Calculated properties

perturbation theory (r²SCAN) predicts that ordered Hg$_{0.25}$Cd$_{0.75}$Sb$_{0.75}$As$_{0.5}$P$_{0.75}$ [P1, #1] has an ε$_∞$ used in AMSET of 14.7.
a learned potential, quasi-harmonic to first order, on a structure that the potential relaxed and DFT didn't gives CeCoRe [Imma, #74] an axial thermal expansivity (1/c)(dc/dT) at room temperature from an ML potential of 0.9 ppm/°C.
r²SCAN predicts that Ti3SnO8 [Immm] has a shear modulus μ of 110 GPa and a Young's modulus of elasticity of 285 GPa.
r²SCAN+U predicts that Ag$_2$MnNiO$_4$ [P2/m, #10] (temperature: 300) (remark: without scattering by spins) has a phonon thermal conductivity κ$_{ph}$ in the direction where it is highest, from the Boltzmann equation with r2SCAN+U at room temperature of 27.39 W/(m·K), a directionally averaged isotopically pure lattice thermal conductivity κ$_{lat}$ at room temperature from the Boltzmann transport equation with r²SCAN+U of 23.13 W/(m·K), a lattice thermal conductivity along the a axis at room temperature from the Boltzmann transport equation with r2SCAN+U of 16.30 W/(m·K), a lattice thermal conductivity along the b axis at room temperature (BTE, r2SCAN+U) of 24.23 W/(m·K) and a κ$_L$ along c at room temperature (r2SCAN+U, phonon BTE) of 26.61 W/(m·K).
Boltzmann equation in the hybrid HSE06 gives aluminum orthoborate (AlBO$_3$) [C2/m, #12] (temperature: 300, grain: 20) an average lattice thermal conductivity at room temperature from the Boltzmann transport equation (HSE06) of 47.44 W/(m·K), a κ$_L$ along the lowest-κ direction at room temperature (HSE06, BTE) of 24.42 W/(m·K), a ratio of largest to smallest principal lattice thermal conductivity at room temperature from the phonon Boltzmann equation at the HSE06 level of 2.48, an average phonon linewidth-to-frequency ratio at room temperature from the Boltzmann transport equation with HSE06 of 0.74 %, a κ$_C$/(κ$_P$ + κ$_C$) at room temperature (phonon BTE, HSE06) of 0.98 % and an orientation-averaged phonon thermal conductivity at room temperature for a crystallite size of 20 nm, calculated with the HSE06 hybrid functional of 14.3 W/(m·K).
When ZnIn2Se4 (I-4) is measured, the volume is 26.60 Å³/atom (diffraction). r²SCAN+rVV10 gives defect chalcopyrite zinc indium selenide a volume of 26.8 Å^3/atom.
AMSET without the carriers' screening of phonons (r²SCAN's bands fitted to HSE06's, with spin-orbit coupling) predicts that In$_2$STe$_4$ [P$\bar{1}$, #2] (temperature: 300, bands: hse06, carriers: electrons, doping: 19) has a μ$_e$ (AMSET, 300 K) of 183 cm²/(V s), an electron mobility μ$_e$ at room temperature along the second-highest-mobility axis (AMSET) of 161 cm²/(V s), a fraction of electron scattering due to polar phonons in the pure crystal at room temperature of 97 %, an inverse electron lifetime due to polar phonons in the impurity-free crystal at room temperature of 47.0 per ps, a μ$_e$ (n = 10¹⁹ cm⁻³, 300 K, AMSET) of 137 cm²/(V s) and an n-type electrical conductivity from AMSET at a carrier density of 10¹⁹ cm⁻³ and T = 300 K of 219 S/cm.
r²SCAN predicts that the (100) surface of B$_2$BeC$_2$ [Pmmn, #59] has a surface energy of 1.02 J m-2.
Boltzmann equation in the hybrid HSE06 predicts that Br$_2$CsGaS [P$\bar{1}$, #2] (temperature: 300) has an average phonon linewidth-to-frequency ratio at room temperature from the Boltzmann transport equation with HSE06 of 24.19 %.
Boltzmann equation in PET-MAD, on a structure that the potential relaxed and DFT didn't predicts that Ge$_2$O$_6$Pd [P4$_2$/mnm, #136] (temperature: 300) has a coherence (tunnelling) conductivity normalised to total κ$_L$ at room temperature (BTE, MLIP force constants) of 1.73 %, a MLIP-BTE ratio of four-phonon to total scattering for heat-conducting modes at room temperature of 5.3 %, a phonon MFP at 50% of cumulative κ$_L$ at room temperature from the Boltzmann transport equation with an MLIP of 60.6 nm, a BTE-calculated a-axis lattice thermal conductivity κ$_L$ at room temperature using a machine learning potential (MLP) of 28.32 W/(m·K), a lattice thermal conductivity along the b axis at room temperature from the Boltzmann transport equation with a machine-learning potential of 28.32 W/(m·K) and a MLIP-based BTE lattice thermal conductivity along c at room temperature of 37.93 W/(m·K).
Boltzmann equation in r²SCAN+U predicts that Cu3VO4 [Cm] (temperature: 300) has a mean relative phonon linewidth at room temperature (BTE, r2SCAN+U) of 14.6 %.
HSE06 predicts that Na$_2$Nb$_4$O$_8$Zn [R$\bar{3}$m, #166] has a net spin moment of 0.00 μB/atom.
r²SCAN predicts that the (140) surface of Co$_3$Ge$_2$Mn$_2$PV [Amm2, #38] has a vacuum work function of 4.46 eV.
perturbation theory (r²SCAN) gives Li5SrMgBi2Sb [R3m] (temperature: 600, bands: hse06, carriers: holes, doping: 19) an ε$_∞$ used in AMSET of 10.3.
r²SCAN, of the electrons alone, at long wavelengths predicts that LiNbO$_5$Ti [Cmc2$_1$, #36] has an optical anisotropy Δn of 0.094 and an optical index n of 2.158.
r²SCAN gives CRe$_2$ [P6$_3$/mmc, #194] a mass per unit volume of 18.48 g/cm³, an E$_{hull}$ (compound itself excluded from the hull) of -30 meV/atom, an E$_{coh}$ of 7.65 eV per atom and a DOS at the Fermi level of 0.24 per eV per atom.